At the DFT-r2SCAN level, tetragonal Mg2ScPd3 (P4/mmm) shows a volume of 17 Å³ per atom.
According to DFT (LDA), Cs2PbBrI3 (Immm) (remark: doubtful: it includes the strain energy of another functional's geometry) has an energy of formation of -1.5 eV per atom.
At the AM05 level, HfSiCSn (R3m) shows a density of states within about 0.2 eV of the Fermi level of 0.674 states/eV per atom and a mean Fermi velocity of 2.456 10⁵ m/s.
According to SevenNet-0 (machine-learned potential), rhombohedral strontium carbonate (SrCO3) (R3m) (ε_[0001] = -0.75%, uniaxial) has an energy relative to the unstrained cell of 0.105 meV/atom and a uniaxial stress, positive in tension of -0.343 GPa.
At the PET-OMat-S (machine-learned potential) level, orthorhombic W5Ru3 (Cmmm) shows a lowest optical phonon at the zone centre (negative if imaginary) of 92.60 cm⁻¹.
At the DFT-r2SCAN level, monoclinic MgHg2S3 (Cc) (ε_[010] = +1.2%, uniaxial) (remark: without LO-TO splitting) shows a top optical phonon of 345 cm⁻¹.
At the DFT-PBEsol level, tetragonal SrPbSe2 (P4/mmm) shows a calculated smallest direct gap of 0.739 eV.
According to DFT-PBEsol, rhombohedral MgIn2SnO6 (R3) (ε_[1-100] = +1%, uniaxial) has a static permittivity of 12.
According to DFT (LDA), cubic BaLaGa2O6 (Fm-3m) has a density of states within about 0.2 eV of the Fermi level of 0.876 states/eV per atom.
At the PET-OMAD-S+D3(BJ) (machine-learned potential) level, InGaAlP3 (Imm2) shows an energy of formation of -0.3 eV per atom.
At the vdW-DF-cx level, cubic Zr6PdIn (Pm-3) shows a volume of 21 Å³ per atom.
According to DFT-r2SCAN, orthorhombic Pt4SiGe (Imma) has a lowest optical phonon at the zone centre (negative if imaginary) of -58.89 cm⁻¹.
At the DFT-PBEsol level, monoclinic Mg4ZnS2TeSe2 (Cm) shows a mean electron mass of 0.19 electron masses.
According to DFT-PBEsol, cubic ZrRh2Cu (Fm-3m) has an elastic constant C44 of 89.00 GPa, a Drude plasma energy (mean over directions) of 4.051 eV, a resistivity times mean free path, ρλ (mean over directions) of 10.87 10⁻¹⁶ Ω m² and a Poisson's ratio (Hill average) of 0.393.
According to DFT (LDA), orthorhombic InB3Sb2As2 (Amm2) has a lowest optical phonon at the zone centre (negative if imaginary) of 25.06 cm⁻¹.
According to DFT (LDA), trigonal HgZn3Se2Te2 (P3m1) has an energy of formation of -0.4 eV per atom.
At the r2SCAN-L level, NbZn (P21/m) shows a density of states within about 0.2 eV of the Fermi level of 0.644 states/eV per atom.
According to mBEEF, LaScCu2O4 (P-3m1) (remark: doubtful) has a mean electron mass of 1.38 electron masses.
According to DFT-r2SCAN, HgTl2F2 (I4/mmm) has a mean electronic relative permittivity of 4.975 and a long-wavelength refractive index (mean over directions) of 2.231.
According to AM05, monoclinic LiO8 (Cm) has a calculated band gap of 0.0 eV.
At the DFT-PBEsol level, Ti2SeS (Imma) (on the lattice of Zr2SeS) shows a lowest optical phonon at the zone centre (negative if imaginary) of -69.20 cm⁻¹.
According to SCAN, orthorhombic Y2Ir2In (Immm) ((100) biaxial strain, ε = +3%) has a calculated band gap of 0.0 eV.
In experiments on unstrained AlAs (F-43m), the volume is 22.67 Å³/atom (diffraction). According to DFT-PBEsol, aluminium arsenide (AlAs) ((001) biaxial strain, ε = +0.75%) has a volume of 23 Å³ per atom.
At the DFT-PBEsol level, rhombohedral CdHg4SeTe4 (R3m) ((11-20) biaxial strain, ε = +4.5%) shows an energy relative to the unstrained cell of 27.37 meV/atom and a mean in-plane stress, positive in tension of 2.904 GPa.